First-principles data

We ran GGA-PBE on a 2D sheet of C (carbon) (uniaxially strained in-plane by -0.5%, normal to a shortest lattice vector) and found that its work function is 4.24 eV. When VWS3Te [P3m1] is calculated with r²SCAN, the net magnetic moment is 0.15 μB/atom. We ran r²SCAN+D4 on In3GaN4 [Pm] (under +4.5% shear between [001] and [010]) and found that its energy relative to the unstrained cell is 5.796 meV/atom and its shear stress is 2.864 GPa. We ran GGA-PBEsol on pyrite-type copper disulfide (uniaxial strain ε = -1% along [111]) and found that its density of states within about 0.4 eV of the Fermi level is 0.504 states/eV per atom, its energy relative to the unstrained cell is 0.668 meV/atom and its uniaxial stress, positive in tension is -1.234 GPa. We ran GGA-PBEsol on InTe (indium monotelluride) [F-43m] and found that its volume is 41.5 Å³/atom. In the lab, InTe (Fm-3m) shows a volume of 29.22 Å³/atom (diffraction). When HfSiC2 [Cm] is calculated with GGA-PBEsol, the density is 7.419 g/cm³, the mean distance to the nearest neighbour is 1.972 Å, the lattice constant a is 14.64 Å, the lattice constant b is 3.276 Å, the lattice constant c is 6.628 Å and the β of the conventional cell is 103.1 °. When PtZnAl4 [I422] (+1.6% [001] uniaxial strain, lateral dimensions fixed) is calculated with LDA, the mean distance to the nearest neighbour is 2.602 Å, the shortest distance from Zn to its first shell of neighbours is 2.523 Å and the longest distance from Zn to its first shell of neighbours is 2.642 Å. We ran LDA on a 2D sheet of PdTaVS6 and found that its density of states within about 0.2 eV of the Fermi level is 0.677 states/eV per atom, its spin polarisation near the Fermi level is 39.87 % and its largest spin moment on one atom is 1.047 μB. We ran SevenNet-l3i5 (machine-learned potential) on Cs4TlF5 [C2/m] and found that its shear modulus (Hill average) is 10.34 GPa, its Young's modulus (Hill average) is 26.59 GPa, its Poisson's ratio (Hill average) is 0.286, its longitudinal speed of sound in a polycrystal is 2.620 km/s, its transverse speed of sound in a polycrystal is 1.435 km/s and its elastic Debye temperature is 157.8 K. We ran r²SCAN on HfTiSe4 [I41/amd] and found that its formation energy is -1.10 eV/atom. When AgCu2Au [P3m1] ((10-10) biaxial strain, ε = +2.4%) is calculated with PET-MAD-S 1.6 (machine-learned potential), the volume is 15.2 Å³/atom. When CrTiN2 [P4/mmm] (uniaxial strain ε = -2% along [001]) is calculated with GGA-PBE, the volume is 9.1 Å³/atom.